Crystal & Symmetry & System & Theory & Volume [Å³ per atom] & observed \\
\hline
As3 B4 Ga2 Sb3 & P3m1 & - & GGA-PBEsol & 18.6 & - \\
Al1 Ga4 In1 N1 P5 & Cm & - & GFN1-xTB (tight binding) & 21.1 & - \\
Nb1 Ni1 Ti1 & Ima2 & - & SevenNet-0 (machine-learned potential) & 15.3 & - \\
RuCu4 & I4/mmm & - & PET-MAD-S 1.6 (machine-learned potential) & 12.0 & - \\
Li6 S2 Se1 & I4/mmm & - & PBEsol+U & 15.9 & - \\
ThSi2-type YSi2 & I41/amd & - & GGA-PBEsol & 18.7 & YSi2 (P6/mmm): volume 17.53 Å³/atom (diffraction) \\
As1 Ga1 Mg1 O1 & Pca2$_{1}$ & - & MACE-MPA-0 (machine-learned potential) & 17.4 & - \\
Hf2S4Br3Cl & P1 & - & HSE06+D3(BJ) & 24.3 & - \\
AuCoS2 & R-3m & - & DFT-LDA & 15.9 & - \\
Cd2 Pb2 Se1 Te3 & P3m1 & - & GGA-PBEsol & 37.8 & - \\
Ag2 Ga1 In1 Se1 Te3 & P1 & - & DFT-LDA & 29.4 & - \\
Bi1 Br6 Cs1 Li2 & R$\bar{3}$ & -0.5% biaxial strain parallel to (10$\bar{1}$0) & GGA-PBEsol & 35.5 & - \\
C4 Ca1 Cd1 N4 S4 & C2 & - & PET-OMAD-S (machine-learned potential) & 19.2 & - \\
Pt3TeS5 & Cm & - & HSE06+D3(BJ) & 18.3 & - \\
Co3 Ru1 & R$\bar{3}$m & - & GGA-PBEsol & 11.3 & - \\
Bi1 Na1 O8 W2 & I$\bar{4}$ & - & r²SCAN & 13.2 & - \\
Hf2 N1 & P$\bar{3}$m1 & - & r²SCAN & 15.5 & - \\
Li2 Na1 S9 & Imm2 & - & HSE & 21.1 & - \\
WAlO4 & Cmmm & - & PET-OMAD-S (machine-learned potential) & 9.9 & WAlO4 (C2/m): volume 9.78 Å³/atom (diffraction) \\
MgZr3 & Fmmm & - & MACE-MPA-0 (machine-learned potential) & 22.4 & - \\
Ge1 Hf1 O7 Si1 Sn1 & P1 & uniaxial strain ε = -2.4% along [001] & GGA-PBEsol & 13.0 & - \\
Bi1 Sb1 Ti2 Zr2 & I4mm & - & r²SCAN & 21.2 & - \\
Hg1 Te1 & F$\bar{4}$3m & external pressure of 1 GPa & Stillinger-Weber (force field) & 32.9 & Hg1 Te1 (F-43m) at ambient pressure: volume 33.50 Å³/atom (diffraction) \\
Be2 Li1 Na1 Sb2 & P$\bar{3}$m1 & uniaxial strain ε = +3.6% along [11$\bar{2}$0] & AM05 & 20.0 & - \\
C6 Nb1 Zr5 & P$\bar{3}$m1 & - & SG4 & 12.4 & - \\
Au2 Cu1 Ta4 & Cmmm & - & r²SCAN & 16.8 & - \\
As1 Ga3 N2 & P3m1 & - & GGA-PBEsol & 14.7 & - \\
stannite Cu2ZnGeS4 & I-42m & - & HSE & 18.9 & - \\
Al2 Ga3 Sb6 Tl1 & P3m1 & - & HISS & 29.7 & - \\
Hf1 Se5 Te1 Ti1 Zr1 & P1 & - & r2SCAN+D3(BJ) & 25.3 & - \\
Hf1 Li2 Ti1 & P4mm & - & MACE-MPA-0 (machine-learned potential) & 19.6 & - \\
Pt1 S4 Sn1 & P$\bar{3}$m1 & uniaxial strain ε = +1.5% along [1$\bar{1}$00] & r2SCAN+D3(BJ) & 20.9 & - \\